DFT results

Within r2SCAN meta-GGA, a monoclinic GaAlO3(10-1) slab in P21/c is found to have an E_vac − E_VBM of 6.77 eV. cubic Cs2KLuH6 in Fm-3m was studied in an estimate of Ce³⁺'s light (r²SCAN+U ΔSCF and a learned potential's force constants, scaled to measurement), where its estimated Ce³⁺ 5d→4f emission energy equals 1.92 eV. tetragonal InGaAl2Sb4 in I-42m was studied in HSE06+D3, where its E_f equals -0.16 eV/atom. CdZn2BeTe4 in P-42m was studied in r²SCAN+rVV10, where its average volume per atom equals 28.1 Å³/atom.